Computed values

At the TPSS level, Ga$_2$AlSbAs$_2$ (I$\bar{4}$m2) shows a computed smallest direct gap of 0.356 eV. According to PBE, NbSiC2 (R3m) (+4.5% shear strain between [1-100] and [11-20]) has a mean distance to the nearest neighbour of 1.957 Å, a shortest distance from Si to its first shell of neighbours of 1.912 Å and a longest distance from Si to its first shell of neighbours of 1.957 Å. According to SCAN, LaPd$_5$ (P6/mmm) (-3% biaxial strain in the (0001) plane) has a volume of 18 Å³ per atom. As measured, unstrained LaPd5 (P6/mmm) has a volume of 17.97 Å³/atom (diffraction). At the PBE0@PBE level, Sn$_3$S$_4$Se$_2$ (P3m1) shows a computed smallest direct gap of 2.584 eV. At the r2SCAN level, CsNiF4 (P4/n) shows a magnetic moment of 0.2 μB per atom. According to PBE, Ga$_3$AlP$_2$As$_2$ (Pmm2) has a lattice constant a of 3.976 Å, a lattice constant b of 3.976 Å, a lattice constant c of 11.24 Å, a density of 4.185 g/cm³ and a mean distance to the nearest neighbour of 2.419 Å. According to MACE-MPA-0 (machine-learned potential), GeSi$_5$N$_8$ (F$\bar{4}$3m) has a formation energy of -0.9 eV per atom. According to PBE, ferroelectric lithium metaniobate (R3c) (+1.5% biaxial strain in the (0001) plane, other dimensions held) has a mean distance to the nearest neighbour of 1.938 Å, a shortest distance from Nb to its first shell of neighbours of 1.887 Å and a longest distance from Nb to its first shell of neighbours of 1.887 Å. According to PET-OMAD-S (machine-learned potential), Sn$_2$Si$_6$C$_5$Ge$_3$ (P3m1) (remark: doubtful: it includes the strain energy of another functional's geometry) has a formation energy of 0.3 eV per atom. At the PBEsol level, Hf$_2$TiSiO$_8$ (I$\bar{4}$m2) shows a computed smallest direct gap of 3.817 eV. At the PET-MAD-S 1.6+D3(BJ) (machine-learned potential) level, thortveitite-type indium digermanate (C2/m) shows a volume of 13 Å³ per atom. When it is measured, the volume is 12.73 Å³/atom (300 K, diffraction). According to PBEsol, Ta$_{10}$Ge$_5$Si (Fmm2) (+2.4% biaxial strain in the (001) plane) has a lattice constant a of 9.540 Å, a lattice constant b of 12.22 Å, a lattice constant c of 9.150 Å, a density of 13.70 g/cm³, a mean distance to the nearest neighbour of 2.616 Å and a shortest distance from Ge to its first shell of neighbours of 2.484 Å. According to r2SCAN+D3(BJ), InGa3Se3S (P3m1) (+1% biaxial strain in the (0001) plane) has a lattice constant a of 3.808 Å, a lattice constant c of 16.06 Å, a density of 4.882 g/cm³, a mean distance to the nearest neighbour of 2.476 Å, a shortest distance from Ga to its first shell of neighbours of 2.403 Å and a longest distance from Ga to its first shell of neighbours of 2.614 Å. According to PET-OMAD-S+D3(BJ) (machine-learned potential), 2H-copper scandium oxide has a volume of 12 Å³ per atom. Experiment gives it a volume of 12.77 Å³/atom (100 K, diffraction). According to LAK, Mg2Cd2SeTe3 (Cm) has a computed band gap of 2.0 eV. According to PBEsol, VNbO4 (I-4m2) (-1% biaxial strain in the (001) plane) has a density of states within about 0.2 eV of the Fermi level of 0.496 states/eV per atom, a spin polarisation near the Fermi level of 88.07 %, a largest spin moment on one atom of 1.650 μB, an energy relative to the unstrained cell of 1.585 meV/atom and a mean in-plane stress, positive in tension of -2.636 GPa. According to r2SCAN, cadmium metastannate (CdSnO$_3$) (Cm) has an electron effective mass of 0.17 electron masses. At the rev-vdW-DF2 level, Ge$_2$SbGaTe$_5$ (P3m1) (-1.5% biaxial strain in the (0001) plane) shows a density of states within about 0.2 eV of the Fermi level of 0.338 states/eV per atom, an energy relative to the unstrained cell of 2.964 meV/atom and a mean in-plane stress, positive in tension of -1.084 GPa. At the PBE level, zinc blende SiGe (+1.2% biaxial strain in the (110) plane) shows an energy relative to the unstrained cell of 3.403 meV/atom and a mean in-plane stress, positive in tension of 2.024 GPa. At the r2SCAN level, Fe3Co2Ni (P4/mmm) (remark: doubtful: the average over energy may be far from the value at the Fermi level itself, and can even change the other way) shows a density of states within about 0.2 eV of the Fermi level of 0.776 states/eV per atom and a spin polarisation near the Fermi level of -66.38 %. According to PBEsol, MgLaScO$_4$ (I4mm) (at 8 GPa) has a volume of 12 Å³ per atom. At the r2SCAN level, Sn$_5$S$_3$Te$_2$ (I4/mmm) shows a volume of 28 Å³ per atom. According to PBE, SnGeSiO$_6$ (P2) has a formation energy of -1.8 eV per atom. At the rev-vdW-DF2 level, Sn$_3$SiGe$_4$ (P$\bar{4}$3m) (+1.6% biaxial strain in the (001) plane) shows a volume of 28 Å³ per atom. According to r2SCAN, MnMoP$_2$ (P$\bar{6}$m2) (at 3 GPa) has a density of states within about 0.4 eV of the Fermi level of 0.428 states/eV per atom and a largest spin moment on one atom of 2.497 μB. At the HSE06 level, MgZnO$_2$ (Pmn2$_1$) (-2.4% uniaxial strain along [001], other dimensions held) shows a computed band gap of 3.4 eV. Measurements on MgZnO2 (alloy, P63mc) find a band gap of 4.5 eV (film). According to rev-vdW-DF2, AlB2N3 (Cm) (+2.4% biaxial strain in the (001) plane) has a hole mass (harmonic mean over directions) of 1.083 m_e, an energy relative to the unstrained cell of 20.01 meV/atom and a mean in-plane stress, positive in tension of 15.24 GPa. According to HSE06@PBE, Ga$_6$AlAs$_6$Sb (Cm) (+1.6% biaxial strain in the (001) plane, other dimensions held) has a computed smallest direct gap of 0.782 eV. According to r2SCAN, WSiC$_2$ (P3m1) (-0.5% uniaxial strain along [11-20]) has a density of states within about 0.2 eV of the Fermi level of 0.333 states/eV per atom. At the PBEsol level, TaBGe$_2$ (R3m) shows a density of 9.323 g/cm³, a mean distance to the nearest neighbour of 2.370 Å, a lattice constant a of 3.184 Å, a lattice constant c of 20.51 Å and a mean distance from the Ta site to its 3 nearest neighbours of 2.274 Å. At the rigid-ion Morse (force field) level, α-Al2O3 (R-3c) (at 6 GPa) shows a volume of 8 Å³ per atom. As measured, Al2O3 (R-3c) at ambient pressure has a volume of 8.48 Å³/atom (diffraction). According to LDA, SiCl$_3$ (C2/m) (remark: without LO-TO splitting) has a highest zone-center phonon of 619 cm⁻¹.